LaCuGa3 (I4mm): calculated and measured properties

### Lattice constant c
| source | value | notes |
|---|---|---|
| r²SCAN | 10.39 Å | calculated |
| PBEsol | 10.29 Å | calculated |
| experiment | 10.448 Å | 293 K, diffraction |

### Volume
| source | value | notes |
|---|---|---|
| r²SCAN | 19.06 Å³/atom | calculated |
| WC | 18.78 Å³/atom | calculated |
| PBE | 19.55 Å³/atom | calculated |
| PBEsol | 18.55 Å³/atom | calculated |
| MACE-MPA-0 (machine-learned potential) | 19.59 Å³/atom | calculated |
| LDA | 18.21 Å³/atom | calculated |
| experiment | 19.17 Å³/atom | 293 K, diffraction |

### Band gap
| source | value | notes |
|---|---|---|
| BLYP | 0.00 eV | calculated |
| PBEsol | 0.00 eV | calculated |
| TPSS | 0.00 eV | calculated |
| r²SCAN | 0.00 eV | calculated |
| WC | 0.00 eV | calculated |
| PBE | 0.00 eV | calculated |
| LDA | 0.00 eV | calculated |
| experiment | 0 eV | a metal, no gap |

### Lattice constant a
| source | value | notes |
|---|---|---|
| PBEsol | 4.249 Å | calculated |
| r²SCAN | 4.284 Å | calculated |
| experiment | 4.284 Å | 293 K, diffraction |

### Debye temperature
| source | value | notes |
|---|---|---|
| r²SCAN | 327 K | calculated |
| experiment | 328 K | powder, calorimetric, heat capacity |